Calculated properties

| Compound | Symmetry | Case | Method | Result | experimental value |
|---|---|---|---|---|---|
| orthorhombic AlZrTaO6 | Fdd2 | - | GGA-PBE | magnetic moment per atom 0.00 μ_B/atom | - |
| tetragonal CsMgSb | P4/nmm | - | GGA-PBE | computed direct band gap 0.91 eV | - |
| tetragonal Cs4TlIn2 | I4/m | NSP calculation | GGA-PBE | enthalpy of formation -0.05 eV/atom | - |
| C4O2S4 | P21/c | - | r2SCAN+D4 | ρ 1.99 g/cm^3; energy relative to competing phases 279 meV atom⁻¹ | - |
| Li3BN2 | P42/mnm | - | GGA-PBE | shear modulus G 47.5 GPa; modulus of elasticity 116 GPa | - |
| orthorhombic Si2O3ClF | Pmn2_1 | - | r2SCAN+rVV10 | energy of exfoliation 12.1 meV/Å²; ionisation energy of a free-standing layer 8.54 eV; net magnetic moment per unit area of a freestanding monolayer 0 μB per nm²; computed smallest direct bandgap minus fundamental bandgap of an isolated layer 0.00 eV; computed band gap increase from bulk to freestanding monolayer 0.30 eV | - |
| double perovskite La2NiPtO6 | - | - | GGA-PBE | enthalpy of formation -2.06 eV/atom | - |
| tetragonal ScRh2Sb | I4/mmm | - | r²SCAN | ρ 9.41 g/cm^3; energy relative to competing phases 25 meV atom⁻¹; cohesive energy 5.23 eV/atom; total DOS at the Fermi energy 0.37 per eV per atom | - |
| MnB3 | C2/m | no spin | r²SCAN | ρ 4.92 g/cm^3; cohesive energy 5.69 eV/atom; total DOS at the Fermi energy 0.184 per eV per atom | - |
| rhombohedral LaY3P4 | R-3m | compare: mixture | BEEF-vdW | BEEF-vdW formation energy -1.645 eV/atom; BEEF-vdW ensemble standard deviation of the formation energy 0.170 eV/atom; ensemble spread of the energy of decomposition into competing phases 4 meV atom⁻¹; fraction of ensemble samples in which its formation from the competing phases is energetically favourable 0.0 % | - |
| tetragonal Re2RuAl2 | I4/mmm | - | r²SCAN | atomic volume 13.9 Å3/atom | - |
| orthorhombic KAgFeSe2 | Cccm | - | r²SCAN | atomic volume 24.4 Å3/atom | - |
| WMn2B4 | Immm | - | r²SCAN | largest local moment 2.16 μB; magnetisation μ_0M 0.82 T; abs(P(E_F)) 29 %; lowest energy among non-FM spin configurations, referenced to FM 19 meV per magnetic atom | - |
| tetragonal CsRb3O2 | P-4m2 | - | HSE | computed direct band gap 2.70 eV | - |
| monoclinic Y4Co5 | C2/m | - | GGA-PBE | ρ 6.35 g/cm^3; energy relative to competing phases -2 meV atom⁻¹; cohesive energy 4.85 eV/atom; total DOS at the Fermi energy 0.80 per eV per atom | - |
| Ta3Re2Ge3C | P63/mcm | - | r²SCAN | magnetic moment per atom 0.00 μ_B/atom | - |
| orthorhombic Rb2WAs2 | Ibam | - | r²SCAN | magnetic moment per atom 0.00 μ_B/atom | - |
| GdRhBi | Pnma | - | r²SCAN | enthalpy of formation -0.78 eV/atom | - |
| orthorhombic VP2O7 | I2_12_12_1 | - | r2SCAN+U | ρ 2.90 g/cm^3; energy relative to competing phases 29 meV atom⁻¹ | - |
| triclinic KAl2S2I3 | P-1 | - | GGA-PBE | enthalpy of formation -1.05 eV/atom | - |
| tetragonal Pa2GeAs2 | P4/nmm | - | GGA-PBEsol | atomic volume 22.0 Å3/atom | - |
| hexagonal BaTi3Pb5 | P6/mmm | NSP calculation | r²SCAN | ρ 9.25 g/cm^3; cohesive energy 3.60 eV/atom; total DOS at the Fermi energy 0.62 per eV per atom | - |
| tetragonal La2CeO4Te | P4/mmm | - | GGA-PBE | ρ 6.65 g/cm^3; energy relative to competing phases 26 meV atom⁻¹; cohesive energy 6.60 eV/atom | - |
| orthorhombic BiMg2O2(AsO4) | Cmcm | - | r²SCAN | atomic volume 13.1 Å3/atom | - |
| tetragonal RbAgF2 | I4/mcm | - | r²SCAN | atomic volume 18.8 Å3/atom | - |
| orthorhombic Ba2Mn2O5 | Cmcm | - | r2SCAN+U | largest local moment 3.07 μB; magnetisation μ_0M 0.00 T; lowest energy among non-FM spin configurations, referenced to FM -198 meV per magnetic atom | - |
| monoclinic Mg2WN3 | C2/c | - | r²SCAN | magnetic moment per atom 0.00 μ_B/atom | - |
| triclinic Ba2PbSn2S5 | P-1 | - | r2SCAN+rVV10 | ρ 5.33 g/cm^3; cohesive energy 4.33 eV/atom | - |
| ScB2O4F | Amm2 | - | r²SCAN | computed VBM–CBM gap 4.78 eV | - |
| tetragonal ZnGa2SiP4 | I-42m | - | HSE | computed VBM–CBM gap 2.14 eV | - |
| cotunnite tantalum oxide nitride | - | - | r²SCAN | atomic volume 9.4 Å3/atom | TaON (P21/c): volume 10.66 Å³/atom (diffraction) |
| orthorhombic La6NiCdSn | Immm | - | r²SCAN | atomic volume 31.5 Å3/atom | - |